Calculated properties

Compound & Space group & Case & Theory & Remark & Result & experimental value \\
\hline
Li4TaBiV2O12 & R3 & +2.4% biaxial strain in the (0001) plane & r2SCANh & doubtful: it includes the strain energy of another functional's geometry & energy difference ΔE with respect to the unstrained lattice 9.743 meV/atom & - \\
MoAg & Pmma & - & TPSS & - & electronic density of states near the Fermi level (within about 0.2 eV) 0.814 states/eV per atom; mean magnitude of the group velocity on the Fermi surface 3.893 10⁵ m/s & - \\
MnFeNi$_2$ & Cmmm, No. 65 & +1.2% (100) biaxial strain & GGA-PBEsol & - & unit cell dimension a 4.909 Å; unit-cell parameter b 7.170 Å; c lattice constant 2.501 Å; mass per unit volume 8.609 g/cm3; average nearest-neighbor distance 2.454 Å; shortest bond length from Mn to its first coordination sphere 2.454 Å & - \\
MgMn$_2$Se$_4$ & Fd$\bar{3}$m, No. 227 & - & LDA & - & mass per unit volume 5.473 g/cm3; average nearest-neighbor distance 2.440 Å; unit cell dimension a 10.30 Å; average distance from the Se site to its 4 nearest neighbors 2.447 Å & - \\
CdO & F$\bar{4}$3m, No. 216 & +2% biaxial strain parallel to (110), zero out-of-plane strain & LDA & - & energy difference ΔE with respect to the unstrained lattice 9.326 meV/atom; avg. in-plane stress (+ = tension) 4.524 GPa & - \\
W & - & - & GGA-PBEsol & - & V/N 15.7 Å³ per atom & volume 15.85 Å³/atom (298 K, diffraction) \\
NiRhAl$_2$ & P4/mmm, No. 123 & - & GGA-PBE & - & electronic density of states near the Fermi level (within about 0.2 eV) 0.419 states/eV per atom; mean magnitude of the group velocity on the Fermi surface 4.780 10⁵ m/s & - \\
MgZn$_2$O$_3$ & P3m1, No. 156 & under 12 GPa & GGA-PBEsol & - & V/N 11.0 Å³ per atom & - \\
W$_3$Zr$_2$Si$_4$ & C2/m, No. 12 & - & r²SCAN & - & formation enthalpy 0.00 eV atom⁻¹ & - \\
MoFePtNi & P4mm, No. 99 & - & LAK & doubtful: it includes the strain energy of another functional's geometry & formation enthalpy -0.12 eV atom⁻¹ & - \\
LuNiO3 & Pnma & - & PBE+U & - & V/N 10.5 Å³ per atom & LuNiO3 (P21/c): volume 10.31 Å³/atom (diffraction) \\
Mg$_2$CdGe$_3$O$_6$ & Cm, No. 8 & under 3 GPa & GGA-PBEsol & - & V/N 13.0 Å³ per atom & - \\
GaAlO$_3$ & R3m, No. 160 & - & B3LYP & - & theoretical smallest valence-to-conduction band gap at the same k-point 4.778 eV & GaAlO3 (alloy, R-3c): band gap 6.45 eV (film, XPS energy-loss onset) \\
TiW$_2$B$_6$ & R$\bar{3}$m, No. 166 & - & GGA-PBE & - & formation enthalpy -0.46 eV atom⁻¹ & - \\
PbSnSeTe & R3m, No. 160 & - & GGA-PBE & - & min. optical phonon freq. at Γ (imag. as negative) 21.38 cm⁻¹ & - \\
CsCuZrN$_2$ & P$\bar{4}$m2, No. 115 & - & GGA-PBEsol & - & effective mass of electrons 0.31 m₀ & - \\
TaZr2TiSi8 & Amm2 & - & WC & - & electronic density of states near the Fermi level (within about 0.4 eV) 0.386 states/eV per atom & - \\
rock-salt NaBr & - & under 1.5 GPa & GGA-PBE & - & orientationally averaged effective hole mass (harmonic average) 0.932 m₀ & - \\
TlKPb$_2$I$_6$ & P4/mmm, No. 123 & - & GGA-PBEsol & - & theoretical smallest valence-to-conduction band gap at the same k-point 1.302 eV & - \\
CO$_2$ & Ima2, No. 46 & - & MACE-MPA-0 (machine-learned potential) & - & V/N 9.6 Å³ per atom & CO2 (Pa-3): volume 14.82 Å³/atom (150 K, diffraction) \\
ErGd$_2$Ni & Pnma, No. 62 & - & PBE+U & - & formation enthalpy -0.21 eV atom⁻¹ & - \\
NbSi$_6$C$_7$ & R3m, No. 160 & - & revPBE & doubtful: it includes the strain energy of another functional's geometry & formation enthalpy -0.11 eV atom⁻¹ & - \\
GaAl4P5 & Imm2 & at 0.5 GPa & GGA-PBEsol & - & min. optical phonon freq. at Γ (imag. as negative) 88.22 cm⁻¹; mean high-frequency relative permittivity 8.741; directionally averaged long-wavelength refractive index 2.957 & - \\
Sr$_2$HfTiO$_6$ & Amm2, No. 38 & - & revPBE & doubtful: it includes the strain energy of another functional's geometry & formation enthalpy -3.28 eV atom⁻¹ & - \\